Calculated properties

Au₂C₃Se₃ (#2) by r²SCAN (remark: doubtful: it includes the strain energy of another functional's geometry) => formation energy from the elements 0.18 eV/atom
AgK₂Fr₃P₂ (#166) by r²SCAN => density ρ 5.194 g cm⁻³, average nearest-neighbor distance 3.150 Å, a 6.061 Å, c-axis lattice parameter 27.64 Å, ⟨dNN⟩ for P 2.472 Å
SnBa₂Te₃ (#164) by MACE-MPA-0 (machine-learned potential) => Hill shear modulus 18.38 GPa, E_Hill 46.05 GPa, C11 54.04 GPa, C12 15.11 GPa, C13 22.98 GPa, C33 49.52 GPa
Co₂FeCr (#119) by GGA-PBEsol (remark: doubtful) => a 3.462 Å, c-axis lattice parameter 6.994 Å
InCr₂Cl₆ (#162), (112̄0)-oriented surface, slab thickness = 12.4 Å by DFT-LDA => ionisation energy 5.67 eV
ordered In₀.₈₇₅Ga₀.₁₂₅Se (#8), isolated sheet, 2 ML by HSE12s+SOC => CBM effective mass 0.17 m_e
TaN (P-62m), K substituting for Ta (6-fold site), 1 in 18 by GGA-PBEsol => average DOS within approximately ±0.4 eV of the Fermi level 0.184 states/eV per atom
Ta5W4Ru (P4/mmm) by r²SCAN => a 3.208 Å, c-axis lattice parameter 16.11 Å, density ρ 17.43 g cm⁻³, average nearest-neighbor distance 2.779 Å, average nearest-neighbor distance around Ru (CN = 8) 2.774 Å
CoLa₂Sr₂Te₂O₁₂ (#148) by PBEsol+DMFT => max. long-lived d moment (PM state) 2.855 μB, max. instantaneous d moment 2.884 μB
Na2PdH6 (Fm-3m), (111) surface, 16.7 Å film by r2SCAN+rVV10 => calculated min. direct gap 3.414 eV
AuPdCa₂ (#225), (110)-oriented surface, slab thickness = 5.0 Å by GGA-PBEsol => E_vac − EF 2.63 eV
scheelite-type lithium scandium tetrafluoride by DFT-LDA (remark: doubtful: it includes the strain energy of another functional's geometry) => formation energy from the elements -3.85 eV/atom
MgSc2MnO6 (R-3) by r2SCAN+rVV10 => maximum atom-resolved spin moment 2.619 μB
Sc2Fe3Ir (P63/mmc), Cr substituting for Fe, 1 in 18 by HSE (remark: doubtful: the run may have ended in a false, metastable or unconverged electronic or spin state) => average DOS within approximately ±0.4 eV of the Fermi level 0.426 states/eV per atom, spin polarisation near the Fermi level 0.47 %, net spin magnetization integrated over the cell 1.013 μB, maximum atom-resolved spin moment 3.563 μB
Al₈RhTi₁₅C₈ (#156) by r²SCAN => a 6.076 Å, c-axis lattice parameter 13.69 Å
LuY₂La₃O₉ (#156) by r²SCAN => calculated maximum bandgap in the neighbourhood of the Fermi energy 2.212 eV, calculated occupied-unoccupied gap 2.212 eV
In₅Ag₄ (#12), (100)-oriented surface, slab thickness = 10.0 Å by v2-sregTM (remark: doubtful) => average DOS within approximately ±0.2 eV of the Fermi level 0.387 states/eV per atom
Hf3CuZn8 (Cm), neutral Zn vacancy (site 4 of 4), 36-atom cell, from the pure elements by HSE (remark: doubtful: it includes the strain energy of another functional's geometry) => defect formation enthalpy ΔHf 0.89 eV
AlCuCaBa (#160), substitutional Zn on the Al site (Zn_Al), 1 out of 7 by r²SCAN => energy of substitution 0.05 eV
rhodium sesquioxide(II), (010)-oriented surface, slab thickness = 10.3 Å by r²SCAN => E_surf 2.04 J m⁻²
6R-tantalum(IV) selenide, substitutional Pb on the Ta site (Pb_Ta) (site 2 of 2), 1 out of 8 by rMS-RPBEl (remark: doubtful: it includes the strain energy of another functional's geometry) => energy of substitution 3.74 eV
YPdGe2 (Cmcm) by r²SCAN => average DOS within approximately ±0.2 eV of the Fermi level 0.302 states/eV per atom
InNi₆Mn (#123) by GGA-PBEsol => volume per atom 11.6 Å^3/atom
Heusler TiCo2Al (Fm-3m), Y substituting for Ti, 1 in 8 by PET-OMat-S (machine-learned potential) => energy of substitution 1.73 eV
In₆Pd₄Sr (#121) by r2SCAN+D3(BJ)-ATM => formation energy from the elements -0.58 eV/atom
GaIn₄As₂Sb₃ (#44), (100)-oriented surface, slab thickness = 4.4 Å by mTASK => ionisation energy 4.92 eV
Zn₂HgS₂Te (#156), substitutional Se on the Te site (Se_Te) (next to 4 Zn), 1 out of 8 by GGA-PBEsol => energy of substitution -0.71 eV
Sb₄Te₃ (#12), substitutional P on the Te site (P_Te) (site 2 of 3), 1 out of 18 by rVV10 => energy of substitution 0.72 eV
CoNbSi (#129) by r2SCAN+rVV10 (remark: doubtful: it includes the strain energy of another functional's geometry) => formation energy from the elements -0.68 eV/atom
Zn₂AgPd (#123), (110)-oriented surface, slab thickness = 8.0 Å by PET-MAD-S 1.6 (machine-learned potential) => E_surf 1.13 J m⁻²
hexagonal RuScSi by r²SCAN => a 6.895 Å, c-axis lattice parameter 3.356 Å, density ρ 6.278 g cm⁻³, average nearest-neighbor distance 2.554 Å, shortest interatomic distance 2.414 Å; vs experiment: a = 6.878, c = 3.375 Å (hexagonal Fe2P-type (ZrNiAl-type), 300 K, powder XRD)
Mo₃MgS₄ (#2), substitutional Sb on the S site (Sb_S) (site 3 of 4), 1 out of 16 by r2SCAN+SOC (remark: doubtful: it includes the strain energy of another functional's geometry) => energy of substitution 2.75 eV